Calculated properties

Q: What does PBEsol give for Ti2CGa (space group P63/mmc) (on the lattice of Ti2CSn)?
A: The density of states within about 0.2 eV of the Fermi level is 0.340 states/eV per atom.

Q: What does PET-OMat-S (machine-learned potential) give for tetragonal CaAl2S4 (space group I-4) (remark: doubtful: it relaxed to a cell whose proportions differ from the given one's by over 8%)?
A: The elastic constant C44 is 19.90 GPa, the Poisson's ratio (Hill average) is 0.290, the longitudinal speed of sound in a polycrystal is 4.421 km/s, the transverse speed of sound in a polycrystal is 2.404 km/s and the elastic Debye temperature is 276.8 K.

Task: estimate the PBEsol on HSE06 bands + spin-orbit coupling result for AlBP2 (space group P-4m2) (remark: doubtful).
Answer: hole mobility at 300 K (along c) 387.8 cm²/(V s)

Task: estimate the PBEsol result for cubic LiHgAs (space group F-43m).
Answer: formation energy -0.4 eV per atom

Task: estimate the PBEsol result for CaPd2Si2 (space group I4/mmm).
Answer: resistivity from phonons at 300 K (in the basal plane) 20.73 μΩ cm, resistivity from phonons at 300 K (along c) 15.53 μΩ cm, electron-phonon coupling constant λ 0.435 and electrons' mean free path at 300 K 6.689 nm

Q: What does PBEsol give for orthorhombic MoWC (space group Pmn21)?
A: The lowest optical phonon at the zone centre (negative if imaginary) is 122.4 cm⁻¹, the electron-phonon coupling constant λ is 0.649 and the electrons' mean free path at 300 K is 4.321 nm.

Task: estimate the PBEsol result for face-centered cubic Pt (-2.4% [110] uniaxial strain).
Answer: density of states within about 0.2 eV of the Fermi level 1.738 states/eV per atom, mean Fermi velocity 4.401 10⁵ m/s, Drude plasma energy (mean over directions) 8.961 eV, resistivity times mean free path, ρλ (mean over directions) 3.504 10⁻¹⁶ Ω m², energy relative to the unstrained cell 6.253 meV/atom and uniaxial stress, positive in tension -6.434 GPa
In the lab, unstrained Pt (fcc, Fm-3m) shows a plasma energy of 5.15 eV (optical).

Q: What does LDA give for tetragonal Al2PAs (space group I-42d) (remark: doubtful)?
A: The electron effective mass is 0.31 electron masses.

Task: estimate the PBEsol result for zinc-blende CuCl.
Answer: highest zone-centre vibration of the computed cell 254.8 cm⁻¹, Poisson's ratio (Hill average) 0.423, longitudinal speed of sound in a polycrystal 4.148 km/s, transverse speed of sound in a polycrystal 1.515 km/s and elastic Debye temperature 193.4 K
Experimentally, CuCl (F-43m) has a Poisson's ratio of 0.396 (zincblende, Hill average from single-crystal stiffnesses, ultrasonic pulse), a longitudinal speed of sound of 3.512 km/s (zincblende, Hill average from single-crystal stiffnesses, ultrasonic pulse), a transverse speed of sound of 1.456 km/s (zincblende, Hill average from single-crystal stiffnesses, ultrasonic pulse) and a Debye temperature of 240 K (sphalerite, 300 K).

Q: What does WC+SOC give for ceria (CeO2) (space group Fm-3m)?
A: The hole mass (harmonic mean over directions) is 1.401 m_e.

Q: What does r2SCAN give for CsCl-type LiAg (biaxially strained by +2% in the (110) plane, cell otherwise fixed) (remark: without LO-TO splitting)?
A: The highest zone-center phonon is 314 cm⁻¹.

Task: estimate the r2SCAN+rVV10 result for trigonal Rb2Sb2Al2O7 (space group P-3m1).
Answer: electron effective mass 0.68 electron masses

Task: estimate the PBEsol result for TiTaRu2 (space group P4/mmm).
Answer: resistivity times mean free path, ρλ (mean over directions) 9.406 10⁻¹⁶ Ω m², resistivity times mean free path, ρλ (in the basal plane) 10.59 10⁻¹⁶ Ω m², resistivity times mean free path, ρλ (along c) 7.689 10⁻¹⁶ Ω m², Poisson's ratio (Hill average) 0.347, longitudinal speed of sound in a polycrystal 5.499 km/s and transverse speed of sound in a polycrystal 2.665 km/s

Task: estimate the PBE result for Pt2GeSi (space group P4mm).
Answer: density of states within about 0.2 eV of the Fermi level 0.156 states/eV per atom and mean Fermi velocity 8.050 10⁵ m/s

Task: estimate the MACE-MPA-0 (machine-learned potential) result for alpha-Sn (space group Fd-3m) (+1.5% biaxial strain in the (001) plane).
Answer: energy relative to the unstrained cell 2.001 meV/atom and mean in-plane stress, positive in tension 0.585 GPa

Q: What does PBEsol give for AuCu3-type YIn3 (-0.5% equibiaxial strain in (001))?
A: The resistivity times mean free path, ρλ (in the basal plane) is 10.66 10⁻¹⁶ Ω m², the resistivity times mean free path, ρλ (along c) is 11.17 10⁻¹⁶ Ω m², the energy relative to the unstrained cell is 0.531 meV/atom and the mean in-plane stress, positive in tension is -0.678 GPa.

Task: estimate the PBE result for hexagonal Pt3Cu (space group P-6m2).
Answer: density of states within about 0.2 eV of the Fermi level 1.151 states/eV per atom and mean Fermi velocity 4.184 10⁵ m/s

Q: What does HSE06@PBE give for rock-salt CaS (space group Fm-3m) (+1.2% [001] uniaxial strain)?
A: The calculated band gap is 3.5 eV.
In the lab, unstrained CaS (Fm-3m) shows a band gap of 4.41 eV.

Task: estimate the PBEsol result for Ta3Ni (space group Pm-3m) (on the lattice of Mo3Ni).
Answer: density of states within about 0.2 eV of the Fermi level 1.063 states/eV per atom, mean Fermi velocity 4.155 10⁵ m/s and largest spin moment on one atom 0.000 μB

Task: estimate the LAK result for hcp Re (under 6 GPa).
Answer: density of states within about 0.2 eV of the Fermi level 0.752 states/eV per atom and mean Fermi velocity 5.770 10⁵ m/s

Task: estimate the PET-OMat-S (machine-learned potential) result for NaCl-type HfC (+1% equibiaxial strain in (110)).
Answer: volume 13 Å³ per atom

Task: estimate the PBEsol result for chalcopyrite CdSiAs2 (space group I-42d).
Answer: bulk modulus 67 GPa

Task: estimate the GFN1-xTB (tight binding) result for wurtzite InN (space group P63mc) (at 4.5 GPa).
Answer: volume 17 Å³ per atom
As measured, InN (P63mc) at ambient pressure has a volume of 15.39 Å³/atom (diffraction).

Q: What does GW (G0W0@PBE) give for cubic BaF2 (space group Fm-3m)?
A: The calculated smallest direct gap is 9.840 eV.
Measurements on BaF2 (Fm-3m) find a smallest direct gap of 11.0 eV (far-UV reflectance).